Experiment gives HfIr3 (Pm-3m) a = 3.926 Å (diffraction). At the PBEsol level, HfIr₃ (space group Pm3̄m) shows an a-axis lattice constant of 3.921 Å, a density ρ of 20.80 g/cm3, a mean nearest-neighbour distance of 2.772 Å and a shortest interatomic distance of 2.772 Å.
At the PBE level, WMoGeSi₃ (space group P4mm) shows an electronic density of states near the Fermi level (within about 0.2 eV) of 0.124 states/eV per atom.
According to PET-OMat-S (machine-learned potential), a neutral vacant Cd site in defect chalcopyrite CdGa₂Te₄ (space group I4̄) (35-atom supercell, elemental reference states) has an E_form of 2.01 eV.
At the r²SCAN+rVV10 level, a sheet of SnGeSeTe (space group Pm) (1 layer) shows a formation energy of -0.14 eV atom⁻¹.
At the PBEsol level, Pb₄SnTe₅(112̄0) surface (space group R3̄m) (slab thickness = 4.5 Å) shows an ionisation energy of 4.65 eV.
According to PBEsol, a neutral vacant O site (2-fold site) in MgV₂O₆ (space group C2/m) (periodic cell with 27 atoms) has a calculated widest band gap in the vicinity of the Fermi level of 1.908 eV and a calculated energy gap between occupied and unoccupied states of 0.252 eV.
According to r2SCAN, a Zr substitutional on Nb (8-fold site) in Nb₂W₂Mo (space group Cm) (25% Zr-doped) has an a-axis lattice constant of 10.23 Å, a lattice constant b of 3.222 Å, a c of 7.215 Å, an average distance from the dopant site to its 8 nearest neighbors of 2.847 Å and a change in average atomic volume of 1.998 %.
At the LDA level, HfZrS₂Se₂ (space group Cm) shows a calculated bandgap energy of 0.36 eV.
According to PBEsol, Mg₄SeTe₃(112̄0) surface (space group P3m1) (slab thickness = 11.3 Å) (remark: doubtful: it includes the strain energy of another functional's geometry) has a surface energy per unit area of 0.33 J m-2.
At the LAK level, ScAlO₃ (space group R3c) shows an average electron effective mass of 3.25 m_0.
According to rev-vdW-DF2, a sheet of AlSe (space group C2/m) (3 monolayers) has an average electron effective mass of 0.39 m_0.
At the PBEsol level, HfTi₂NiSi₄ (space group Pm) shows an electronic density of states near the Fermi level (within about 0.4 eV) of 0.558 states/eV per atom.